Sc₃As₂ (Pnma, No. 62), neutral vacancy on the As sublattice (7-fold site), supercell size: 40 atoms
functional: DFT-LDA
density of states within about 0.4 eV of the Fermi level: 0.904 states/eV per atom

LaCo2SiP (I4mm)
functional: MACE-MPA-0 (machine-learned potential)
lowest optical phonon at the zone centre (negative if imaginary): 128.0 cm⁻¹

Ni8ZnSi2 (Immm)
functional: r2SCAN meta-GGA
density of states within about 0.4 eV of the Fermi level: 0.779 states/eV per atom

zircon-type VScO₄ (I4₁/amd, No. 141), Ta substitutional on vanadium, 1 of 6 replaced
functional: HSE06 hybrid DFT
calculated widest gap near the Fermi level: 4.292 eV
calculated gap between filled and empty levels: 4.292 eV
experimental value: undoped VScO4 (I41/amd): optical gap = 3.49 eV (77 K, lowest band of the luminescence excitation spectrum)